Computed values

Within GGA-PBEsol, Sc4S3N (Pm-3m) is found to have a bulk modulus K of 127 GPa.
Within PET-OMAD-S (machine-learned potential), MoReTaP3 (P-6) is found to have a C44 of 174.9 GPa, a Poisson's ratio ν_H in the Hill approximation of 0.294, a speed of sound (longitudinal, polycrystalline) of 5.836 km/s, a speed of sound (shear waves, polycrystal) of 3.153 km/s and an elastic Debye temperature θ_D of 430.8 K.
NiTe (P63/mmc) (on the lattice of PdTe) was studied in GGA-PBEsol, where its lowest q = 0 optical phonon frequency ν_opt (minus sign if imaginary) equals 44.13 1/cm.
NbP (Cmcm) was studied in GGA-PBEsol, where its mean atomic volume equals 14.9 Å^3/atom.
Within HSE06@PBE, YRbS2 (R-3m) (+1.6% biaxial strain in the (0001) plane, other dimensions held) is found to have a calculated direct band gap of 4.070 eV.
wurtzite ZnTe (P63mc) was studied in bond-order (force field), where its mean atomic volume equals 27.4 Å^3/atom. Experimentally, it has a volume of 27.59 Å³/atom (diffraction).
Within PET-MAD-S 1.6 (machine-learned potential), Au2S (Pn-3m) is found to have a Hill shear modulus of 5.40 GPa, an E_VRH of 15.80 GPa, a C11 of 73.34 GPa, a C12 of 67.43 GPa, a C44 of 8.08 GPa and a Poisson's ratio ν_H in the Hill approximation of 0.462.
MoWC2 (P-3m1) was studied in PET-OMAD-S (machine-learned potential), where its C44 equals 295.4 GPa, its Poisson's ratio ν_H in the Hill approximation equals 0.218, its speed of sound (longitudinal, polycrystalline) equals 7.521 km/s, its speed of sound (shear waves, polycrystal) equals 4.517 km/s and its elastic Debye temperature θ_D equals 683.3 K.
Within vdW-DF-cx, Li4H3I (Pm-3m) is found to have a bulk modulus K of 23 GPa.
Within GGA-PBEsol, AlAg2Li (Fm-3m) is found to have a lattice constant a of 6.235 Å, a ρ_calc of 6.843 g/cc and a mean nearest-neighbour distance of 2.700 Å. When it is measured, a = 6.316 Å (diffraction).
Within GW (G0W0@PBE), rock salt NaCl is found to have a calculated bandgap of 8.12 eV. In the lab, it shows a band gap of 8.72 eV (from Wannier series limit, n=1 and 2 lines, optical exciton series).
ceria (CeO2) (Fm-3m) (+1% uniaxial strain along [111]) was studied in GGA-PBEsol, where its lattice constant a equals 5.403 Å, its ρ_calc equals 7.248 g/cc, its mean nearest-neighbour distance equals 2.333 Å, its minimum distance from Ce to its nearest neighbors equals 2.333 Å, its largest Ce–ligand distance in the first coordination shell equals 2.358 Å and its average transverse strain equals -0.350 %. Measurements on unstrained CeO2 (cubic, Fm-3m) find a density of 7.3 g/cm³. Measurements on unstrained CeO2 (fluorite, Fm-3m) find a = 5.412 Å (calcined powder before redox cycling, XRD).